Task: estimate the r²SCAN result for the (2 1 0) surface plane of CaNi10P6 (Pnma).
Answer: r²SCAN ΔE_ads(H) -0.691 eV

Q: What does r²SCANh give for Ag16B8Ga7S32Sb (I-4)?
A: The calculated E_g (with SOC) is 1.82 eV, the D_calc is 4.69 g cm⁻³ and the decomposition energy (negative if stable) is 46 meV/atom.

Task: estimate the r²SCAN result for the (1 0 2) surface plane of In2N4SnZn (I-42m).
Answer: γ_surf 1.62 J/m2

Task: estimate the r²SCAN result for the (10-1) surface of Cu3O2(BO3) (P21/c).
Answer: r²SCAN ΔE_ads(H) -2.42 eV, r2SCAN E_ad(CH3) -0.98 eV and r2SCAN adsorption energy of H relative to that of CH3 -1.44 eV

Task: estimate the r²SCAN result for the (10-2) surface of BaZr5O11 (P21/c).
Answer: ionisation energy 6.10 eV

Task: estimate the r²SCAN result for CaCu5 (P6/mmm) (face: (1 0 0)).
Answer: γ_(100) for the most stable termination 0.94 J/m2

Task: estimate the r²SCAN+rVV10 result for GeLuNb (P4/nmm) (remark: the magnetic order is undecided).
Answer: magnetic moment 0.21 μ_B/atom

Task: estimate the RPBE result for AlPd4Si (Pmc21) (slab: large).
Answer: RPBE adsorption energy of H relative to that of S 0.90 eV

Task: estimate the r²SCAN+rVV10 result for I5LaMg (Cmcm).
Answer: elastic shear modulus 10 GPa and Young's modulus 26 GPa

Task: estimate the HSE result for SrAl2O4 (P63).
Answer: calculated smallest direct band-gap energy E_g,dir 5.83 eV
Experimentally, SrAl2O4 (P21) has a band gap of 6.5 eV.

Q: What does r²SCAN give for CuGe5O14Pb3 (C2/c)?
A: The D_calc is 6.67 g cm⁻³, the decomposition energy (negative if stable) is 4 meV/atom and the cohesion energy is 4.72 eV atom⁻¹.

Q: What does r²SCAN give for the (0001) surface plane of AlGa3Ti5 (P63/mcm) (remark: perhaps lowered by a distortion)?
A: The γ_surf is 1.87 J/m2.